At the DD-RSH-CAM level, pyrochlore lead pyrotantalate (Fd-3m) shows a theoretical smallest direct gap of 2.809 eV.
According to r²SCAN0, CaTa2O6 (calcium metatantalate) (P4/mmm) (using the SrTa2O6 cell parameters) has a theoretical smallest direct gap of 5.295 eV.
According to DFT (PBEsol), CdZn5O6 (P3m1) has a theoretical smallest direct gap of 0.163 eV.
At the GW (G0W0 from r²SCAN) level, HgI (I4/mmm) (at 0.5 GPa) shows a theoretical smallest direct gap of 3.055 eV.
According to vdW-DF-cx, Ge4Sb2S7 (R-3m) (uniaxial strain ε = -3% along [1-100]) (remark: doubtful: the gap is so narrow that the bands may be crossed or inverted) has a theoretical smallest direct gap of 0.317 eV.
According to GLLB-SC, Bi4S2TeSeCl4 (Cm) has a theoretical smallest direct gap of 2.455 eV.
According to HSE06 hybrid DFT, Cs6BiSbSe6 (R3m) (on the lattice of Cs6BiSbTe6) has a theoretical smallest direct gap of 2.556 eV and a median energy of the optical transitions of 6.012 eV.
According to rSCAN, LiICl2 (P6_3/mmc) has a theoretical smallest direct gap of 0.980 eV.
According to HSE06 hybrid DFT, ScBiO3 (Cc) (+1.5% strain along the [001] axis, no transverse cell relaxation) has a theoretical smallest direct gap of 4.025 eV.
According to HISS+SOC, PbTaNO2 (P4mm) (on the lattice of CaTaNO2) has a theoretical smallest direct gap of 2.483 eV and a hole mass (harmonic mean over directions) of 0.295 m_e.
At the HSE06 hybrid DFT level, stillwellite-type lead borophosphate (+2.4% (10-10) biaxial strain, out-of-plane dimension fixed) shows a theoretical smallest direct gap of 5.875 eV and a median energy of the optical transitions of 11.59 eV.
Experimentally, AlF3 (R-3c) has a band gap of 11.0 eV (approximate value). At the HSE06@PBE level, rhombohedral aluminium trifluoride shows a theoretical smallest direct gap of 10.18 eV.
According to HSE06 hybrid DFT, HgZn6Se7 (R3m) has a theoretical smallest direct gap of 1.292 eV, a hole mass (harmonic mean over directions) of 0.391 m_e, a shear modulus (Hill average) of 26.46 GPa, a Young's modulus (Hill average) of 69.18 GPa, an elastic constant C11 of 99.69 GPa and an elastic constant C12 of 40.93 GPa.
According to HSE06+D3(BJ), C5H7N11O6 (P-1) (P = 0.5 GPa) has a theoretical smallest direct gap of 3.057 eV.
Experiment gives BeSe (zincblende, F-43m) at ambient pressure a smallest direct gap of 5.5 eV (direct gap at zone centre). At the GW (G0W0 from r²SCAN) level, NiAs-type beryllium selenide (P = 8 GPa) shows a theoretical smallest direct gap of 3.575 eV.
According to HSEsol, Ba4Mg4AsP3O2 (Amm2) (biaxially strained by -4.5% in the (010) plane) has a theoretical smallest direct gap of 0.542 eV.
At the DD-r²SCANH level, MgSbS2I (C2/m) shows a theoretical smallest direct gap of 2.187 eV.
According to r²SCANh, CBrAs (R3m) (-0.5% biaxial strain in the (0001) plane) has a theoretical smallest direct gap of 4.001 eV.
According to N12-SX, CsNaBr2 (P4/nmm) (biaxially strained by +0.75% in the (001) plane) has a theoretical smallest direct gap of 5.162 eV.
According to HSE03, Ba4Zr3TiO12 (P4/mmm) (at 8 GPa) has a theoretical smallest direct gap of 3.214 eV.
At the HSE06+D3(BJ) level, CTe2 (carbon ditelluride) (Cmce) shows a theoretical smallest direct gap of 1.361 eV.
Experimentally, PbO (P4/nmm) has a smallest direct gap of 2.84 eV (300 K, optical absorption). According to GW (G0W0 from r²SCAN), PbO (Amm2) has a theoretical smallest direct gap of 2.659 eV.
At the HSE06+D3(BJ) level, NS2 (P4_2nm) shows a theoretical smallest direct gap of 2.320 eV.
According to DFT-LDA, SnGe4S3Te2 (R3m) (biaxially strained by +1.6% in the (0001) plane) has a theoretical smallest direct gap of 0.223 eV.
At the AM05 level, Lu2AlNbO7 (Cm) (biaxially strained by -0.8% in the (001) plane) shows a theoretical smallest direct gap of 4.144 eV.
According to GW (G0W0 from r²SCAN), Na4GaCl5 (C2/m) has a theoretical smallest direct gap of 6.151 eV.
At the HSE06 hybrid DFT level, Sc4Si3GeO14 (R-3m) shows a theoretical smallest direct gap of 5.655 eV and a median energy of the optical transitions of 11.94 eV.
At the HSE06@PBE level, Tl3SeO4F (I4/mcm) shows a theoretical smallest direct gap of 4.089 eV.
At the vdW-DF2 level, GaBNP (C2/m) shows a theoretical smallest direct gap of 1.716 eV.
At the HSE06 hybrid DFT level, Sc4C3 (I-43d) (biaxially strained by +1% in the (001) plane) shows a theoretical smallest direct gap of 1.054 eV, an energy relative to the unstrained cell of 1.935 meV/atom and a mean in-plane stress, positive in tension of 2.322 GPa.
At the SOGGA11-X level, TiPdPb (F-43m) shows a theoretical smallest direct gap of 2.878 eV.
At the N12 level, YCu2BiO2Se2 (Cmm2) (P = 15 GPa) shows a theoretical smallest direct gap of 1.676 eV.